First-principles data

| Formula | Symmetry | Case | Theory | Volume [Å³/atom] | expt. |
|---|---|---|---|---|---|
| trigonal LuAcCl<sub>6</sub> | P312 | - | r²SCAN+rVV10 | 33.5 | - |
| cubic Rh<sub>2</sub>FeGa | Fm-3m | - | PBE | 13.7 | - |
| CeRhGe2 | Cmcm | - | r²SCAN | 20.1 | - |
| orthorhombic Sr<sub>2</sub>FeInO<sub>5</sub> | Ima2 | - | r²SCAN | 14.7 | - |
| CsCr5Te2S6 | C2/m | - | PBE | 21.1 | - |
| rhombohedral yttrium(III) oxide | R-3 | - | r²SCAN | 15.0 | Y2O3 (Ia-3): volume = 14.81 Å³/atom (diffraction) |
| monoclinic Cu<sub>2</sub>SnO<sub>2</sub> | P2<sub>1</sub>/c | - | r²SCAN | 13.7 | - |
| tetragonal sodium bisulfide | P4/nmm | - | PBE | 22.2 | - |
| triclinic AuTaCl<sub>7</sub> | P1 | no spin | r²SCAN+D4 | 27.9 | - |
| Pd3Ga | Cmcm | - | PBE | 15.1 | - |
| orthorhombic K<sub>2</sub>LiYBi<sub>2</sub> | Pmc2<sub>1</sub> | - | r²SCAN+rVV10 | 33.9 | - |
| orthorhombic HoSBr | Pmmn | - | r²SCAN+rVV10 | 28.5 | - |